Computed values

* calcium zinc oxide (Ca₅ZnO₆) (space group P2/m, monoclinic): r²SCAN volume 13 Å³ per atom
* Si6C5Ge (space group P31m): r²SCAN volume 12 Å³ per atom
* RuMo3Si8 (space group Cmmm): PET-OMat-S (machine-learned potential) volume 15 Å³ per atom
* ordered Hg₀.₅Zn₀.₅S (space group R3m, rhombohedral), 6 GPa: PBE volume 21 Å³ per atom
* potassium hafnium fluoride (K₂HfF₆) (space group C2/c, monoclinic), (001) plane strained biaxially by +2%: PBEsol volume 14 Å³ per atom
* Ag2AuSn (space group Fm-3m): AM05 volume 18 Å³ per atom
* ordered Cd₀.₅Hg₀.₅Se (space group R3m, rhombohedral): PET-OMat-S (machine-learned potential) volume 30 Å³ per atom
* manganese bismuth telluride (MnBiTe₃) (space group C2/m, monoclinic): rev-vdW-DF2 volume 30 Å³ per atom
* HfTi3Si4 (space group P21/m), P21/m order with 40% unlike pairs: r²SCAN volume 15 Å³ per atom
* SnO2 (space group I-42d): SevenNet-l3i5+D3(BJ) (machine-learned potential) volume 22 Å³ per atom [experiment: SnO2 (P42/mnm): volume 11.92 Å³/atom (diffraction)]
* ordered W₀.₅Mo₀.₅O₃ (space group Cmcm, orthorhombic), Cmcm ordering, 67% unlike pairs: PBEsol volume 14 Å³ per atom
* Ru-Rh-Co-Al compound RuRh₂CoAl₄ (space group P4mm, tetragonal), (001) plane strained biaxially by -0.75%: r²SCAN volume 13 Å³ per atom
* PbSi₄CGe₄ (space group Imm2, orthorhombic), (001) plane strained biaxially by +1%: PET-MAD-S 1.6 (machine-learned potential) volume 21 Å³ per atom
* Co-Ni-Cu compound CoNi₃Cu₈ (space group Pm3̄m, cubic): PBE volume 14 Å³ per atom
* magnesium aluminum boride (MgAl₃B₈) (space group Pmmm, orthorhombic), (001) plane strained biaxially by +3.6%: PET-MAD-S 1.6 (machine-learned potential) volume 9 Å³ per atom
* lithium iron nitride (Li₃FeN₂) (space group Ibam, orthorhombic), 8 GPa: PBEsol volume 8 Å³ per atom
* neodymium nickel carbide (NdNi₄C₄) (space group P4₂/n, tetragonal): PBE volume 11 Å³ per atom
* RbLiTaNbO₆ (space group R3m, rhombohedral): SevenNet-l3i5+D3(BJ) (machine-learned potential) volume 13 Å³ per atom
* PbCdSeTe (space group R3m): r²SCAN volume 29 Å³ per atom
* calcium indium silicide (CaIn₂Si₂) (space group P4mm, tetragonal), (001) plane strained biaxially by +1%: PET-MAD-S 1.6 (machine-learned potential) volume 29 Å³ per atom
* indium gallium aluminum nitride (InGa₄AlN₆) (space group P3m1, trigonal): PBEsol volume 12 Å³ per atom
* AlGaNAs (space group Cm, monoclinic): PET-OMat-S (machine-learned potential) volume 17 Å³ per atom
* scandium chromium iron oxide (Sc₂CrFeO₆) (space group R3, rhombohedral): PBE volume 11 Å³ per atom
* Sb₈Te₉ (space group R3̄m, rhombohedral), uniaxial strain ε = -2% along [112̄0]: PET-MAD-S 1.6+D3(BJ) (machine-learned potential) volume 32 Å³ per atom [experiment: unstrained Sb8Te9 (R-3m): volume 31.85 Å³/atom (293 K, diffraction)]